DFT-PBEsol run on Rh₃Zn₂As (space group P3̄m1, no. 164), lattice parameters set to Rh₃Zn₂Sb values finished: calculated band gap = 0.00 eV
DFT-PBEsol run on La₃LuCo₄Sn₂ (space group Amm2, no. 38) finished: density = 8.740 g/cm³, mean distance to the nearest neighbour = 2.603 Å, lattice constant a = 3.972 Å, lattice constant b = 10.02 Å, lattice constant c = 10.17 Å, mean distance from the Co site to its first shell of neighbours = 2.780 Å
PBE0-1/3 run on C₆H₁₄N₄O₄S₂ (space group P1̄, no. 2), under an applied pressure of 1 GPa finished: calculated smallest direct gap = 5.163 eV
rSCAN run on beta-beryllium nitride, (0001) biaxial strain, ε_∥ = +3%, ε_⊥ = 0 finished: hole mass (harmonic mean over directions) = 0.751 m_e, energy relative to the unstrained cell = 21.51 meV/atom, mean in-plane stress, positive in tension = 16.29 GPa
vdW-DF3-opt2 run on GaBAs₂ (space group R3m, no. 160) finished: formation energy = 0.05 eV/atom
SevenNet-0 (machine-learned potential) run on Cs₂NaNbOCl₅ (space group I4mm, no. 107) finished: elastic constant C44 = 10.13 GPa, Poisson's ratio (Hill average) = 0.288, longitudinal speed of sound in a polycrystal = 3.084 km/s, transverse speed of sound in a polycrystal = 1.683 km/s, elastic Debye temperature = 182.7 K
DFT-PBEsol run on InYAl₂N₄ (space group P3m1, no. 156), -3% biaxial strain parallel to (0001) finished: lowest optical phonon at the zone centre (negative if imaginary) = 28.90 cm⁻¹
PET-MAD-S 1.6 (machine-learned potential) run on Ti₄InPbN₂ (space group P6̄m2, no. 187) finished: formation energy = -1.15 eV/atom
DFT-r2SCAN run on Fe₅Pt₄Mn (space group P4/mmm, no. 123) finished: density of states within about 0.2 eV of the Fermi level = 0.602 states/eV per atom, spin polarisation near the Fermi level = -51.89 %, shear modulus (Hill average) = 83.41 GPa, Young's modulus (Hill average) = 218.1 GPa, elastic constant C11 = 366.4 GPa, elastic constant C12 = 77.10 GPa
DFT-HSE06 run on SrCaCoMoO₆ (space group P4₂/m, no. 84) finished: magnetic moment = 0.30 μB/atom
SCAN run on HgInTeI (space group P3m1, no. 156), +1.6% biaxial strain parallel to (0001) finished: electron effective mass = 0.13 m_e
DFT-PBEsol run on InSbS₂ (space group P2/m, no. 10) finished: formation energy = -0.34 eV/atom
PBEsol+DMFT run on Mn₄FeGe (space group Cmmm, no. 65) finished: largest lasting moment of a d shell in the paramagnet = 1.957 μB, largest instantaneous moment of a d shell = 2.347 μB
SevenNet-0 (machine-learned potential) run on ZrTiS6 (space group P-1) (remark: doubtful: it includes the strain energy of another functional's geometry) finished: formation energy = -1.07 eV/atom
DFT-r2SCAN run on Cu3AgGa2Al2Te8 (space group C2), +0.8% biaxial strain in the (001) plane finished: volume = 28.4 Å³/atom
PBEsol+SOC run on Co₅CuAl₄ (space group P4/mmm, no. 123) finished: density of states within about 0.2 eV of the Fermi level = 0.718 states/eV per atom, largest spin moment on one atom = 0.438 μB, largest orbital moment on one atom, in size = 0.023 μB
HSEsol run on NaCl-type cadmium selenide, sheared by +5.4% between the [110] and [001] axes finished: energy relative to the unstrained cell = 6.516 meV/atom, shear stress = 1.729 GPa
PBEsol+SOC run on MoClI3 (space group P63mc) finished: largest spin moment on one atom = 1.475 μB, largest orbital moment on one atom, in size = 0.074 μB
vdW-DF3-opt2 run on okayamalite (Ca₂B₂SiO₇) finished: calculated band gap = 5.81 eV
DFT-r2SCAN run on HfZr4Zn (space group P4/mmm) finished: density of states within about 0.2 eV of the Fermi level = 1.236 states/eV per atom
DFT-r2SCAN run on KRhCl6 (space group R-3) finished: volume = 23.9 Å³/atom
DD-RSH-CAM run on cubic perovskite CaSnO3 (space group Pm-3m) finished: calculated smallest direct gap = 6.194 eV
PET-OMat-S (machine-learned potential) run on Ba4PtLi (space group C2/m) finished: lowest optical phonon at the zone centre (negative if imaginary) = 29.24 cm⁻¹
DFT-PBEsol run on BaSe (space group P63/mmc) finished: shear modulus (Hill average) = 20.26 GPa, Young's modulus (Hill average) = 51.79 GPa, elastic constant C11 = 57.78 GPa, elastic constant C12 = 29.28 GPa, elastic constant C13 = 22.80 GPa
DFT-PBEsol run on AlIn₂Sb₃ (space group Imm2, no. 44), -1% uniaxial strain parallel to [100] finished: volume = 25.5 Å³/atom
DFT-r2SCAN run on NaCaTlSn (space group F-43m) finished: formation energy = -0.43 eV/atom
LDA+SOC run on beta-oxygen (space group R3̄m, no. 166) finished: largest spin moment on one atom = 0.802 μB, largest orbital moment on one atom, in size = 0.000 μB
DFT-PBEsol run on RuPtAl₂ (space group P4/mmm, no. 123) finished: bulk modulus = 220 GPa
DFT (LDA) run on PdO₂F₂ (space group P1̄, no. 2), under an applied pressure of 0.5 GPa (remark: doubtful: it relaxed to a cell whose proportions differ from the given one's by over 8%) finished: volume = 11.2 Å³/atom
DFT-HSE06 run on cubic scandium trifluoride, -3% axial strain along [110] at fixed cross-section finished: calculated smallest direct gap = 9.412 eV
HSE06+D3 run on C₃H₄I₂O₂ (space group P2₁/c, no. 14), under an applied pressure of 0.5 GPa finished: volume = 16.0 Å³/atom [lab value: C3H4I2O2 (P21/c) at ambient pressure: volume 16.35 Å³/atom (130 K, diffraction)]
PET-OMat-S (machine-learned potential) run on CsAg₂PS₄ (space group I4̄2m, no. 121) (remark: without LO-TO splitting) finished: highest zone-center phonon = 491 cm-1